SrTiPt2Ga in I-4m2; PBEsol; atomic volume 19.7 Å^3/atom
HfPt3S6Se2 in P3m1; rVV10; atomic volume 20.9 Å^3/atom
O2Sn in Pnma; SevenNet-0 (machine-learned potential); atomic volume 12.2 Å^3/atom [measured: O2Sn (P42/mnm): volume = 11.92 Å³/atom (diffraction)]
InRu2Y3 in P4/mmm; r2SCAN; atomic volume 22.0 Å^3/atom
Al3Pt2Y in P6/mmm; HSE06; atomic volume 17.4 Å^3/atom
AsAu3S4 in Pmn2_1; HSE06 (remark: doubtful: it relaxed to a cell whose proportions differ from the given one's by over 8%); atomic volume 28.6 Å^3/atom
Cu3Au-type Ir3Nb, +1% uniaxial strain along [111]; SCAN; atomic volume 14.4 Å^3/atom [measured: unstrained Ir3Nb (Pm-3m): volume = 14.72 Å³/atom (diffraction)]
Mo5Ti in C2/m; SOGGA11; atomic volume 15.6 Å^3/atom
YScAlN3 in C2/m; MACE-MPA-0 (machine-learned potential); atomic volume 11.6 Å^3/atom
Ag2Ca3Mg in P4/mmm; LDA; atomic volume 25.1 Å^3/atom
N4Ti4Zr in I4/m; PBEsol; atomic volume 10.8 Å^3/atom
Ag2AuPd2Sn in P1; PBEsol; atomic volume 16.6 Å^3/atom
C3Hf2Ta in P-3m1; HSE06; atomic volume 11.9 Å^3/atom
CdCu3Pd2 in P4/mmm; BEEF-vdW; atomic volume 15.0 Å^3/atom
C4Ca3Fe4La in I4mm; r2SCAN+SOC; atomic volume 16.3 Å^3/atom
AsTiZr in I4/mmm, at 10 GPa; LDA; atomic volume 15.9 Å^3/atom